{"compound": "Ge3Sc2Se3Te3", "space_group": "C2/m", "method": "SevenNet-l3i5 (machine-learned potential)", "GH [GPa]": 25.21, "aggregate Young's modulus Y (VRH) [GPa]": 63.48, "Hill-averaged Poisson ratio": 0.259, "polycrystalline P-wave velocity [km/s]": 3.764, "polycrystalline transverse sound velocity [km/s]": 2.148, "elastic Debye temperature θD [K]": 241.1}
{"compound": "CsCl-type RuSi", "space_group": "Pm-3m", "system": "+2% biaxial strain in the (001) plane", "method": "optB88-vdW", "remark": "without LO-TO splitting", "ω_max(Γ) [cm-1]": 169}
{"compound": "PbSnZr2O6", "space_group": "P4/mmm", "method": "DFT-PBE", "cell volume per atom [A^3/atom]": 14.6}
{"compound": "Pb3HfTiO7", "space_group": "I4mm", "method": "MACE-MPA-0 (machine-learned potential)", "lowest Γ-point phonon frequency excluding acoustic modes (imaginary reported as negative) [cm-1]": -163.5}
{"compound": "xenotime YPO4", "space_group": "I41/amd", "measured": "volume 11.94 Å³/atom (diffraction)", "method": "MACE-MPA-0 (machine-learned potential)", "cell volume per atom [A^3/atom]": 12.4}
{"compound": "IrNi3Ge2Si2", "space_group": "Pm", "system": "biaxial ε∥ = +3%, (100) plane", "method": "PET-OMat-S (machine-learned potential)", "strain-induced change in total energy [meV per atom]": 13.30, "average in-plane stress (tensile positive) [GPa]": 5.048}
{"compound": "CdI2-type MgBr2", "method": "DFT (LDA)", "cell volume per atom [A^3/atom]": 25.2}
{"compound": "Ba2YGaS5", "space_group": "Cmc21", "system": "biaxial ε∥ = -1%, (010) plane", "method": "DFT-PBEsol", "unit-cell edge length a [Å]": 3.963, "b [Å]": 18.13, "lattice parameter c [Å]": 12.64, "calculated density [g/cc]": 4.343, "average nearest-neighbour interatomic distance [Å]": 2.577, "shortest S–neighbor distance in the first coordination shell [Å]": 2.223}